DFT results

According to r2SCANh, Zr₂Co (I4/mcm) has a formation energy of -0.1 eV/atom. In experiments on it, the formation enthalpy is -79.19 kJ/mol (298 K, direct synthesis calorimetry).

According to HSE06, corrected for spin-orbit coupling, anglesite (lead sulfate) (Pnma) has a formation energy of -1.4 eV/atom. In experiments on it, the formation enthalpy is -919.94 kJ/mol (anglesite, 298 K).

According to PBE+D3, cubic zirconia (Fm3̄m) has a formation energy of -3.4 eV/atom. Experimentally, ZrO2 (phase not stated) has a formation enthalpy of -1097 kJ/mol (298 K).

At the r2SCANh level, cubic Laves phase GdRh₂ shows a formation energy of -0.8 eV/atom. Measurements on GdRh2 (Fd-3m) find a formation enthalpy of -196.2 kJ/mol (powder, direct synthesis calorimetry).

According to PBEsol, cesium silver bismuth chloride double perovskite (Fm3̄m) has a formation energy of -1.4 eV/atom.

At the MS2 level, calcite-type gallium borate shows a formation energy of -2.2 eV/atom.

According to PBEsol, cerium tritelluride (CeTe₃) (Cmcm) has a formation energy of -1.0 eV/atom.

At the rev-vdW-DF2 level, chalcopyrite copper aluminum disulfide shows a formation energy of -0.9 eV/atom.

At the r2SCAN+rVV10, corrected for spin-orbit coupling level, NaYbS₂ (R3̄m) shows a formation energy of -1.9 eV/atom.

At the rev-vdW-DF2 level, Ba₂YInTe₅ (Cmc2₁) shows a formation energy of -1.3 eV/atom.

According to PBEsol, K₂ZnSn₂Se₆ (P4/ncc) has a formation energy of -0.7 eV/atom.

According to HSE06, aluminum nitride (AlN) (F4̄3m) has a formation energy of -1.5 eV/atom. In experiments on AlN (hexagonal, P63mc), the formation enthalpy is -78.47 kcal/mol.

According to PBE0, scheelite-type lead molybdate has a formation energy of -1.8 eV/atom. Measurements on it find a formation enthalpy of -1051.9 kJ/mol (wulfenite, 298.15 K).

According to LDA, PdCrO₂ (R3̄m) has a formation energy of -1.6 eV/atom.

According to LDA, antifluorite Rb2S (Fm-3m) has a formation energy of -1.1 eV/atom. In experiments on Rb2S (Fm-3m), the formation enthalpy is -83.2 kcal/mol (298 K).

According to r2SCAN-L, Pb₄Ga₄GeS₁₂ (P4̄2₁c) has a formation energy of -0.7 eV/atom.